Calculated properties

Formula	Space group	Case	Method	Remark	Result	experiment
CoPt2Ni	#123	-	HSE06	-	formation energy -0.40 eV/atom	-
Heusler TiNi2In	-	-	r²SCAN+rVV10	doubtful: it includes the strain energy of another functional's geometry	formation energy -0.39 eV/atom	formation enthalpy -114 kJ/mol (298 K, direct reaction calorimetry)
HfPtS4	#164	(0001) plane strained biaxially by +1%	SevenNet-0+D3(BJ) (machine-learned potential)	without LO-TO splitting	maximum zone-center phonon frequency (no LO-TO splitting) 341 cm⁻¹	-
Pb4CdS3Se2	I4mm	+0.75% biaxial strain in the (110) plane	r2SCAN	-	elastic strain energy 1.143 meV/atom; avg. in-plane stress (+ = tension) 0.889 GPa	-
Ti6Al2C	#123	-	PBEsol	-	average volume per atom 15.1 Å³/atom	-
Cu2Ga2STe3	#5	strained +1.8% in shear between [100] and [010]	HSE06	-	mean nearest-neighbour (NN) spacing 2.433 Å; smallest first-neighbour distance of copper 2.319 Å; maximum first-shell bond length around copper 2.647 Å	-
TaNi5	#216	uniaxially strained by +1.2% along [111]	r2SCAN	without LO-TO splitting	maximum zone-center phonon frequency (no LO-TO splitting) 457 cm⁻¹	-
HgB2C8N8	#164	(0001) plane strained biaxially by +1.5%	SCAN	-	computed bandgap 5.12 eV	-
Ga4Te2SeS	#160	-	vdW-DF-C09	-	average volume per atom 26.7 Å³/atom	-
YInF6	#225	-	MS-B86bl	-	computed bandgap 6.41 eV	-
In7N2P4As	#160	uniaxially strained by -2.25% along [11-20]	PBEsol	-	computed bandgap 0.00 eV	-
Bi4Se3O4	#38	(010) plane strained biaxially by -1.2%	SevenNet-0 (machine-learned potential)	-	average volume per atom 20.0 Å³/atom	-
Sc2SbAsSe6	#6	-	HSE06	-	CBM effective mass 0.76 m0	-
alpha-PbO2-type GeO2	-	(001) plane strained biaxially by -1.5%	PBEsol	without LO-TO splitting	maximum zone-center phonon frequency (no LO-TO splitting) 812 cm⁻¹	unstrained GeO2 (rutile-type, P42/mnm): highest zone-centre phonon 873 cm⁻¹ (300 K, micro-Raman spectroscopy)
Sc2BiSbSe4Te2	#8	-	HSE06+D3(BJ)	-	average volume per atom 26.2 Å³/atom	-
LaBr2I	#166	-	r²SCAN+D3(BJ)	-	lowest Γ-point phonon frequency excluding acoustic modes (imaginary reported as negative) 35.23 cm⁻¹	-